Computed values

DFT (PBEsol) gives α-quartz SiO2 (P3121, trigonal) a total-energy difference E − E_P6222 of -7.35 meV atom⁻¹.
DFT (PBE) gives anatase TiO2 (I41/amd) (at 4.5 GPa) an average volume per atom of 11.4 A^3/atom. In experiments on TiO2 (I41/amd) at ambient pressure, the volume is 12.01 Å³/atom (diffraction).
PET-OMAD-S (machine-learned potential) predicts that Ga3SbB2N6 (P3m1, trigonal) (remark: doubtful: it includes the strain energy of another functional's geometry) has an E_f of 0.15 eV per atom.
DFT (PBEsol) predicts that Mo2TaNb (Fm-3m, cubic) has a bulk modulus K of 242 GPa.
PET-OMat-S (machine-learned potential) predicts that Li2TaNbO6 (R-3) (+1% biaxial strain in the (0001) plane) has an average volume per atom of 11.1 A^3/atom.
PET-MAD-S 1.6+D3(BJ) (machine-learned potential) predicts that Bi2Sb2Se3Te3 (Cm, monoclinic) (-3% biaxial strain in the (001) plane) has an average volume per atom of 30.0 A^3/atom.
revTPSS predicts that α-Sn (Fd-3m) (remark: doubtful) has an electronic density of states near the Fermi level (within about 0.2 eV) of 0.076 states/eV per atom.
DFT (PBE) gives GaInO3 (P63/mmc, hexagonal) an εs of 13.3.
DFT (LDA) gives Ge3As4 (P31c, trigonal) an average volume per atom of 23.5 A^3/atom.
rev-vdW-DF2 gives 2H-MoTe2 (P63/mmc, hexagonal) a mh* (harmonic average over directions) of 1.500 m_0.
DFT (LDA) predicts that RbBr (Pm-3m, cubic) (+2% biaxial strain in the (001) plane, other dimensions held) has an εs of 7.6. Measurements on unstrained RbBr (rock salt, Fm-3m) find a static permittivity of 5.
LAK gives In5GaAl2N8 (Cm) (-3.6% biaxial strain in the (001) plane) a calculated bandgap of 1.25 eV.
DFT (r2SCAN) predicts that AlScIn2O4 (P-3m1, trigonal) has a bulk modulus K of 140 GPa.
MACE-MPA-0 (machine-learned potential) predicts that ScIn3O6 (R-3, rhombohedral) (R-3 order with 50% unlike pairs) has an E_f of -2.19 eV per atom.
DFT (r2SCAN) predicts that cubic perovskite TiBaO3 (-3% biaxial strain in the (001) plane) (remark: doubtful) has a mh* (harmonic average over directions) of 1.125 m_0.
MACE-MPA-0 (machine-learned potential) gives AgPd3 (Cmmm, orthorhombic) an E_f of -0.03 eV per atom.